{"compound": "In4Se3S", "space_group": "Cm", "system": "sheet, 1 layer", "method": "PBE+D3(BJ)", "remark": "doubtful", "VBM depth below vacuum [eV]": 6.04}
{"compound": "(110)-oriented indium phosphide surface", "system": "6.3 Å thick film", "method": "PBE+D3(BJ)", "VBM depth below vacuum [eV]": 5.29, "expt.": "ionisation energy = 5.85 eV ((110) face, photoemission)"}
{"compound": "L10 AuCu", "space_group": "P4/mmm", "system": "(110) surface, 16.0 Å film", "method": "DFT-PBEsol", "density of states within about 0.2 eV of the Fermi energy [states/eV per atom]": 0.276}
{"compound": "Si2GeS6", "space_group": "C2", "method": "WC", "remark": "doubtful: it includes the strain energy of another functional's geometry", "formation energy per atom [eV per atom]": -0.46}
{"compound": "Mo₂SSe₃", "space_group": "P3m1, no. 156", "system": "neutral S antisite on the Mo site (next to 3 S and 3 Se), 24-atom cell, μi = μi(pure element)", "method": "PBE+D3(BJ)", "E_f [eV]": 5.58}
{"compound": "HfTiN", "space_group": "Pmn21", "system": "(100) surface, 4.7 Å film", "method": "DFT-PBEsol", "density of states within about 0.2 eV of the Fermi energy [states/eV per atom]": 1.002}
{"compound": "(100)-oriented t-zirconia surface", "system": "5.4 Å thick film", "method": "DFT-PBEsol", "surface energy per unit area [J/m^2]": 1.76, "expt.": "ZrO2 (tetragonal, P42/nmc): mean surface energy = 0.9 J/m² (nanostructure, surface enthalpy, nanocrystalline samples, area from XRD crystallite size, oxide melt solution calorimetry)"}
{"compound": "magnesium oxide", "system": "Zn substituting for Mg, substitution level 1/16", "method": "SevenNet-0 (machine-learned potential)", "substitutional energy [eV]": 2.69}
{"compound": "As₂Ga₄PSb", "space_group": "P4̄2m, no. 111", "method": "PBEsol+D3(BJ)", "remark": "doubtful: the gap is so narrow that the bands may be inverted", "hole conductivity effective mass (directional harmonic mean) [m0]": 0.068}
{"compound": "(010)-oriented CoFeNi surface", "space_group": "Imm2, no. 44", "system": "7.0 Å thick film", "method": "EAM (force field)", "surface energy per unit area [J/m^2]": 1.85}
{"compound": "(112̄0)-oriented GeSeSnTe surface", "space_group": "R3m, no. 160", "system": "4.2 Å thick film", "method": "DFT-PBEsol", "calculated direct band gap [eV]": 0.842}
{"compound": "AlGa₂InO₆", "space_group": "Cm, no. 8", "method": "DFT-PBE", "remark": "doubtful: it includes the strain energy of another functional's geometry", "mixing energy relative to Ga₃AlO₆ and In₃AlO₆ in the Cm structure [meV/atom]": -11.85}
{"compound": "(101̄1)-oriented Co₆Ir surface", "space_group": "R3̄, no. 148", "system": "8.3 Å thick film", "method": "DFT-PBEsol", "surface energy per unit area [J/m^2]": 2.89}
{"compound": "Al₂As₂In₃P₃", "space_group": "Cm, no. 8", "method": "DFT-PBEsol", "min. internuclear distance [angstrom]": 2.365}
{"compound": "AlNaSi", "space_group": "P4/nmm, no. 129", "method": "DFT (r2SCAN)", "cell length a [angstrom]": 4.109, "c [angstrom]": 7.314, "expt.": "a = 4.135, c = 7.379 Å (diffraction)"}
{"compound": "(112̄0)-oriented delafossite CoO₂Pt surface", "system": "7.1 Å thick film", "method": "DFT-PBE", "average nearest-neighbor distance [angstrom]": 1.909, "height difference between the highest and lowest nuclei in the film [angstrom]": 5.673, "min. internuclear distance [angstrom]": 1.862}
{"compound": "CGe₃Si₂Sn₂", "space_group": "Cm, no. 8", "method": "DFT-PBE", "average distance d_avg from Ge to the 4 nearest atoms [angstrom]": 2.469, "average distance d_avg from C to the 4 nearest atoms [angstrom]": 2.177}
{"compound": "CaCl2-type silica", "space_group": "Pnnm, no. 58", "system": "neutral O self-interstitial, O-rich chemical potentials, 24 atoms per supercell, biaxial ε∥ = +0.8% in (100)", "method": "DFT-PBEsol", "E_f [eV]": 5.06}
{"compound": "(001)-oriented GeO₄Si surface", "space_group": "P2₁/c, no. 14", "system": "9.3 Å thick film", "method": "DFT (r2SCAN)", "VBM depth below vacuum [eV]": 7.56}
{"compound": "(110)-oriented L10 iron platinum surface", "system": "11.4 Å thick film", "method": "DFT-PBEsol", "net spin moment [μB/atom]": 1.64}
{"compound": "Ge₄Si₅Sn₃", "space_group": "P3m1, no. 156", "system": "neutral Si antisite on the Ge site (site 2 of 4), 36-atom supercell", "method": "DFT (LDA)", "calculated occupied-unoccupied gap [eV]": 0.000}
{"compound": "HfZrGe2O8", "space_group": "Pm", "method": "r²SCAN+D3(BJ)", "remark": "doubtful", "effective mass of electrons [m0]": 1.16}
{"compound": "AlAsGaN", "space_group": "P3m1, no. 156", "system": "Cd substituting for Al, -1% biaxial strain in the (0001) plane (indexed on the ordered cell), 1 in 9", "method": "DFT-PBE", "remark": "doubtful: it includes the strain energy of another functional's geometry", "substitutional energy [eV]": 2.01}
{"compound": "PPbSY", "space_group": "P4/mmm, no. 123", "system": "neutral S antisite on the P site, 32-atom cell, μi = μi(pure element)", "method": "PET-OMAD-S (machine-learned potential)", "E_f [eV]": -1.05}